When a (11-20) slab of CuPt-ordered GaP0.5As0.5 (thickness t = 7.8 Å) is calculated with r2SCAN, the mean nearest-neighbor separation is 2.358 Å, the slab thickness between the outermost nuclei is 6.547 Å and the shortest interatomic distance is 2.322 Å.
We ran PBE on the (110) surface of SiTe2 (space group I-42d) (20.0 Å film) and found that its electron affinity is 4.49 eV.
We ran SCAN on a (100) slab of C54 titanium disilicide (thickness t = 6.0 Å) and found that its density of states within about 0.2 eV of the Fermi energy is 0.617 states/eV per atom.
When indium arsenide is calculated with r2SCAN, the calculated energy of the lowest unoccupied state relative to the highest occupied state is 0.000 eV.
When a sheet of Bi3SbSe2Te4 (space group Cm) (2 layers) is calculated with HSEsol, the calculated lowest direct bandgap is 0.773 eV.
Experiment gives bulk PdSeS (alloy, Pbca) a band gap of 0.65 eV. When a (100) slab of PdSeS (space group Pca2_1, No. 29) (thickness t = 11.5 Å) is calculated with HSE06, the calculated band gap is 0.58 eV.
When Ga6P3SbAs2 (space group C2, No. 5) is calculated with r2SCAN, the V/N is 22.4 Å3/atom.
When ordered Hg0.5Cd0.5Te (space group P-4m2, No. 115) is calculated with PBE, the V/N is 36.3 Å3/atom.
Measurements on MoP (P-6m2) find a volume of 14.35 Å³/atom (diffraction). We ran PBEsol on WC-type molybdenum phosphide and found that its V/N is 14.2 Å3/atom.
When ordered Sn0.5Si0.5Ge2Pb (space group I-4, No. 82) is calculated with PET-OMAD-S (machine-learned potential), the formation energy from the elements is 0.17 eV atom⁻¹.
Measurements on GeTe (R3m) find an electron affinity of 4.2 eV (2e+20 carriers per cm³, from Al-Al2O3-GeTe junction, tunnelling). When a (11-20) slab of α-germanium telluride (space group R3m, No. 160) (thickness t = 6.2 Å) is calculated with revPBE+SOC, the electron affinity is 4.17 eV.
We ran r2SCAN on a neutral native platinum interstitial in Pt2Al3 (space group P-3m1, No. 164) (simulation box of 30 atoms) (remark: doubtful) and found that its density of states within about 0.4 eV of the Fermi energy is 0.183 states/eV per atom.
When HfGeSiN4 (space group Cc, No. 9) is calculated with r2SCAN (remark: doubtful: it includes the strain energy of another functional's geometry), the formation energy from the elements is -0.94 eV atom⁻¹.
When a sheet of In6TeS5 is calculated with PBEsol (remark: doubtful: it includes the strain energy of another functional's geometry), the ΔE_mix vs. isostructural 2D InTe and 2D InS is 8.196 meV/atom.
When a neutral vacant titanium site (site 1 of 2) in ordered Zr0.25Ti0.75Si2 (space group Amm2, No. 38) (simulation box of 36 atoms) is calculated with PBEsol, the average outward movement of the atoms coordinating the defect site is -0.096 Å and the maximum atomic displacement in the host lattice is 0.174 Å.
We ran LDA on an iron atom occupying a molybdenum lattice site in 2H-molybdenum disulphide (space group P6_3/mmc, No. 194) (substituted fraction x = 1/8) (remark: doubtful: it includes the strain energy of another functional's geometry) and found that its ΔE_sub is 2.90 eV.
We ran PBEsol+D3 on a tin atom occupying an antimony lattice site in a sheet of BiSbTe3 (substituted fraction x = 1/4) and found that its WF is 4.96 eV.
When a 2D sheet of rhombohedral boron nitride (1L) is calculated with LDA, the cleaving energy is 0.16 J m-2.
We ran PBEsol on a (100) slab of MgNi2P (space group Pnma, No. 62) (thickness t = 9.6 Å) and found that its WF is 3.52 eV.
We ran LDA on a (110) film of SnPbS2 (about 12 Å thick ({100} on the underlying cubic axes), with Mg for the outermost Pb) and found that its electron affinity is 3.61 eV.
When a (100) slab of MgFeF4 (space group Cmmm, No. 65) (thickness t = 10.0 Å) is calculated with PBEsol, the calculated band gap is 0.00 eV.
When a neutral vacant tantalum site (site 4 of 4) in Ta4C3 (space group R3m, No. 160) (simulation box of 28 atoms) is calculated with PBEsol, the average outward movement of the atoms coordinating the defect site is 0.044 Å and the maximum atomic displacement in the host lattice is 0.088 Å.
When a neutral thorium-on-rhodium antisite (next to 3 Ga and 6 Th) in ThRhGa (space group P31m, No. 157) (simulation box of 27 atoms) is calculated with r2SCAN, the average outward movement of the atoms coordinating the defect site is 0.137 Å and the maximum atomic displacement in the host lattice is 0.186 Å.
We ran LDA on a lead atom occupying a gallium lattice site in GaAlO3 (space group R32, No. 155) (substituted fraction x = 1/8) and found that its cell spin magnetic moment is 0.925 μB and its maximum site-projected spin moment is 0.224 μB.
When a (100) slab of InGaTe5 (space group I-4, No. 82) (thickness t = 15.9 Å) is calculated with PBE, the calculated lowest direct bandgap is 0.951 eV.
Experiment gives SiO2 (amorphous) an electron affinity of 0.9 eV (298 K). We ran PBEsol on a (0001) slab of quartz (silica) (space group P3_221, No. 154) (thickness t = 7.3 Å) and found that its electron affinity is 4.87 eV.
In the lab, bulk HfO2 (phase not stated) shows a band gap of 5.8 eV (approximate). We ran HSE06@PBE on a (100) slab of t-hafnia (thickness t = 7.1 Å) and found that its calculated band gap is 5.59 eV.
We ran SCAN on a (111) slab of Mg2OsH6 (space group Fm-3m, No. 225) (thickness t = 11.5 Å) and found that its E_vac − E_VBM is 5.31 eV.
We ran PBEsol on a neutral vacant gallium site in zinc-blende gallium nitride (space group F-43m, No. 216) (supercell of 32 atoms, under nitrogen-rich conditions) and found that its defect formation enthalpy ΔH_f is 6.28 eV.
We ran SevenNet-0 (machine-learned potential) on Ba4Zr3PbO12 (space group Im-3m, No. 229) and found that its transverse elastic wave velocity in the polycrystal is 3.461 km s⁻¹ and its Debye temperature from elastic constants is 458.2 K.
We ran PBE on a (110) slab of Heusler Co2FeSi (thickness t = 6.0 Å) and found that its mean nearest-neighbor separation is 2.387 Å, its slab thickness between the outermost nuclei is 4.070 Å and its shortest interatomic distance is 2.339 Å.
When ordered Si1.5Ge1.5N4 (space group R3, No. 146) is calculated with PBEsol, the calculated largest energy gap near the Fermi level is 3.050 eV and the calculated energy of the lowest unoccupied state relative to the highest occupied state is 3.050 eV.